First-principles data

revPBE+D3 gives terbium iron garnet (TbIG) a lattice constant a of 12.402 Å. Experiment gives it a = 12.436 Å (garnet, 298 K).
PET-OMATPES (a learned potential that was trained on r2SCAN), at its own relaxed structure and not DFT's gives alpha-tetraphosphorus trisulfide a formation energy of -0.14 eV per atom. Experimentally, P4S3 (Pnma) has a formation enthalpy of -155 kJ/mol (298 K, relative to red phosphorus).
AM05 predicts that molybdenum has a magnetic moment of 0.00 μB per atom.
HSEsol predicts that tetrahedrite Cu₁₂Sb₄S₁₃ has a formation energy of -0.32 eV per atom. Measurements on it find a formation enthalpy of -929.8 kJ/mol (powder, 298 K, EMF with a Cu+ solid electrolyte).
HSE gives K₂ZnSn₂Se₆ in P4/ncc a volume of 31.7 Å³ per atom. As measured, it has a volume of 29.55 Å³/atom (293 K, diffraction).
r2SCANh predicts that Sr2CuO2Br2 in I4/mmm has a calculated band gap of 1.99 eV.
LDA gives cubic cadmium(II) fluoride a TO phonon at Γ of 237 cm⁻¹. As measured, CdF2 (Fm-3m) has a zone-centre TO phonon of 204 cm⁻¹ (fluorite, single crystal, infrared).
B3LYP gives inverse spinel copper(II) ferrite in Imma a volume of 10.8 Å³ per atom.
PET-OMat, harmonic, on a structure that the potential relaxed and DFT didn't gives rock-salt europium(II) telluride a TO phonon at Γ of 106 cm⁻¹. As measured, it has a zone-centre TO phonon of 111.7 cm⁻¹ (2 K, IR measurements).
HSE predicts that pyrophanite (manganese(II) titanate) has a calculated least direct gap of 3.76 eV.
r2SCAN+rVV10 gives Mn2Mo3O8 in P63mc a magnetic moment of 0.00 μB per atom.
r2SCAN, Reuss's bound at 300 K predicts that MnP-type NiSi in Pnma has a bulk modulus of 171 GPa. When it is measured, the bulk modulus is 165 GPa (powder, 300 K, synchrotron X-ray diffraction in a diamond anvil cell).
revPBE gives Li2ZrF6 in P-31m a formation energy of -3.31 eV per atom.
r2SCAN0 gives α-lithia a lattice constant a of 4.537 Å. In experiments on it, a = 4.61 Å (fluorite).
LDA predicts that tetragonal LuLF has a bulk modulus of 103 GPa. As measured, it has a bulk modulus of 85 GPa (scheelite, 298 K, Birch-Murnaghan fit, synchrotron powder XRD).
r2SCAN0 predicts that NaIn(TeO₃)₂ in Pbca (geometry: r2SCAN) has a calculated least direct gap of 5.34 eV.
vdW-DF2 gives cadmium(II) telluride a volume of 39.4 Å³ per atom. As measured, it has a volume of 34.01 Å³/atom (diffraction).
PBE+D3 predicts that CeSi in Pnma has a lattice constant a of 8.100 Å, a lattice constant b of 3.829 Å and a lattice constant c of 5.761 Å. When it is measured, a = 8.3, b = 3.955, c = 5.952 Å (diffraction, on the paper's own axes).
r²SCAN gives Ba₃InS₄Cl in I4/mcm a calculated least direct gap of 3.39 eV.
PBE+D3 gives rhombohedral BFO a spin moment of Fe of 3.46 μB. Experiment gives it an ordered moment of 3.75 μB (R3c, for Fe).
MACE-MPA-0 (a learned potential that was trained on PBE), at its own relaxed structure and not DFT's gives Ni3Sn-type LaAl3 in P63/mmc a volume of 22.1 Å³ per atom.
optB86b-vdW gives thallium bismuth disulfide in R3̄m a formation energy of -0.47 eV per atom.
CAM-B3LYP gives cadmium telluromolybdate in P4̄2₁m (using the r2SCAN-rVV10 relaxed structure) a calculated band gap of 7.32 eV. In experiments on it, the band gap is 3.59 eV (tetragonal).
rev-vdW-DF2 gives K₃GdF₆ in P2₁/c a calculated least direct gap of 5.35 eV.